First-principles data

compound, symmetry, method, remark, result, measured
KLiUTe3, Cmcm, hybrid DFT (HSE06), -, computed minimum vertical gap between the valence and conduction bands 1.81 eV, -
Na₃LiZr₂S₆, #12, hybrid DFT (HSE06), -, computed minimum vertical gap between the valence and conduction bands 2.71 eV; computed electronic band gap E_g with SOC included 2.52 eV, -
C10H28Cl4N4O4, P-1, r2SCAN+rVV10, -, computed minimum vertical gap between the valence and conduction bands 5.87 eV, -
CsK₂TaO₄, #121, hybrid DFT (HSE06), -, computed minimum vertical gap between the valence and conduction bands 5.34 eV; computed electronic band gap E_g with SOC included 5.32 eV; computed minimum vertical band gap in the presence of SOC 5.32 eV, -
AuAlS₂, #15, hybrid DFT (HSE06), -, computed minimum vertical gap between the valence and conduction bands 3.81 eV; computed electronic band gap E_g with SOC included 3.49 eV; computed minimum vertical band gap in the presence of SOC 3.69 eV, -
Co₂F₅, #2, r2SCAN+U, -, computed minimum vertical gap between the valence and conduction bands 1.69 eV, -
Sb3O2S3, I4/mmm, hybrid DFT (HSE06), -, computed minimum vertical gap between the valence and conduction bands 0.42 eV; computed electronic band gap E_g with SOC included 0.26 eV; computed minimum vertical band gap in the presence of SOC 0.26 eV, -
AcWO4Br, C2/m, hybrid DFT (HSE06), -, computed minimum vertical gap between the valence and conduction bands 4.33 eV; computed electronic band gap E_g with SOC included 4.00 eV; computed minimum vertical band gap in the presence of SOC 4.26 eV, -
FrMnBr3, P63/mmc, hybrid DFT (HSE06), -, computed minimum vertical gap between the valence and conduction bands 4.73 eV; computed electronic band gap E_g with SOC included 4.60 eV, -
C10H14CuO4, P21/c, r2SCAN+rVV10, -, computed minimum vertical gap between the valence and conduction bands 1.93 eV, -
BaZn(CN₂)₂, #61, hybrid DFT (HSE06), -, computed minimum vertical gap between the valence and conduction bands 5.09 eV; computed electronic band gap E_g with SOC included 4.99 eV, -
RbTlCu₂I₄, #23, hybrid DFT (HSE06), -, computed minimum vertical gap between the valence and conduction bands 3.75 eV; computed electronic band gap E_g with SOC included 2.92 eV; computed minimum vertical band gap in the presence of SOC 3.01 eV, -
WSb2O6, P21, hybrid DFT (HSE06), -, computed minimum vertical gap between the valence and conduction bands 2.73 eV; computed electronic band gap E_g with SOC included 2.64 eV; computed minimum vertical band gap in the presence of SOC 2.71 eV, "WSb2O6 (P-1): band gap 2.38 eV (nanostructure, UV-vis absorption edge of a suspension), band gap 2.42 eV (nanostructure, UV-vis absorption edge of a suspension)"
AgCu₃Mn₄O₁₂, #204, hybrid DFT (HSE06), -, computed minimum vertical gap between the valence and conduction bands 0.73 eV, -
LiBr·H₂O, #63, hybrid DFT (HSE06), -, computed minimum vertical gap between the valence and conduction bands 5.73 eV; computed electronic band gap E_g with SOC included 5.70 eV, -
lanthanum aluminium oxide (LaAlO₃), #2, DFT (r2SCAN), -, computed minimum vertical gap between the valence and conduction bands 5.03 eV, "LaAlO3 (R-3c): band gap 5.6 eV (single crystal, optical measurement)"
Na₂LiLaCl₆, #146, hybrid DFT (HSE06), -, computed minimum vertical gap between the valence and conduction bands 6.67 eV; computed electronic band gap E_g with SOC included 6.55 eV; computed minimum vertical band gap in the presence of SOC 6.66 eV, -
C₁₂H₁₄Cl₂N₂, #58, hybrid DFT (HSE06), -, computed minimum vertical gap between the valence and conduction bands 2.92 eV; computed electronic band gap E_g with SOC included 2.90 eV, -
Cs₃Ce₃ThTe₈, #166, hybrid DFT (HSE06), -, computed minimum vertical gap between the valence and conduction bands 2.13 eV, -
LiMnH₄P₄O₁₄, #2, hybrid DFT (HSE06), -, computed minimum vertical gap between the valence and conduction bands 3.98 eV, -
C₁₅H₁₁N₃O₆, #2, hybrid DFT (HSE06), -, computed minimum vertical gap between the valence and conduction bands 3.75 eV; computed electronic band gap E_g with SOC included 3.72 eV, -
Tl₂InBr₃, #167, hybrid DFT (HSE06), -, computed minimum vertical gap between the valence and conduction bands 1.84 eV; computed electronic band gap E_g with SOC included 1.67 eV; computed minimum vertical band gap in the presence of SOC 1.67 eV, -
Cs₄TeS, #123, hybrid DFT (HSE06), -, computed minimum vertical gap between the valence and conduction bands 2.67 eV; computed electronic band gap E_g with SOC included 2.54 eV; computed minimum vertical band gap in the presence of SOC 2.54 eV, -
BiNi₂BP₂O₁₀, #11, hybrid DFT (HSE06), -, computed minimum vertical gap between the valence and conduction bands 5.43 eV; computed electronic band gap E_g with SOC included 5.27 eV, -
cuspidine-type Pr₄Ga₂O₉, -, hybrid DFT (HSE06), 4f levels left out, computed minimum vertical gap between the valence and conduction bands 5.15 eV, -
CaYAuSe3, Cmcm, hybrid DFT (HSE06), -, computed minimum vertical gap between the valence and conduction bands 1.92 eV; computed electronic band gap E_g with SOC included 1.84 eV; computed minimum vertical band gap in the presence of SOC 1.84 eV, -
C₇H₇MnN₇O, #9, hybrid DFT (HSE06), -, computed minimum vertical gap between the valence and conduction bands 2.51 eV, -
RbK2AgBr5, Cmc21, r2SCAN+rVV10, -, computed minimum vertical gap between the valence and conduction bands 0.34 eV, -
C₁₀H₁₀F₃NO₇, #2, hybrid DFT (HSE06), -, computed minimum vertical gap between the valence and conduction bands 6.33 eV; computed electronic band gap E_g with SOC included 6.32 eV, -
In₂AlAs₃, #119, hybrid DFT (HSE06), -, computed minimum vertical gap between the valence and conduction bands 1.13 eV; computed electronic band gap E_g with SOC included 1.03 eV, -
Cu₂Br₃Cl, #12, hybrid DFT (HSE06), -, computed minimum vertical gap between the valence and conduction bands 2.14 eV, -
Ba₃CeRu₂O₉, #194, hybrid DFT (HSE06), -, computed minimum vertical gap between the valence and conduction bands 1.58 eV, -